DFT results

At the PBEsol level, Mg3CdZn2O6 [P3m1] (external pressure of 7.5 GPa) shows a cell parameter a of 3.000 angstrom, a lattice constant c of 14.83 angstrom, a ρ of 5.920 g/cm^3, an average nearest-neighbor distance of 2.105 angstrom, a d_min(Cd–first shell) of 2.287 angstrom and a largest Cd–ligand distance in the first coordination shell of 2.291 angstrom.

According to PBEsol, PtAs2 [Pa-3] has an incompressibility of 157 GPa. As measured, it has a bulk modulus of 220 GPa (high-pressure equation of state).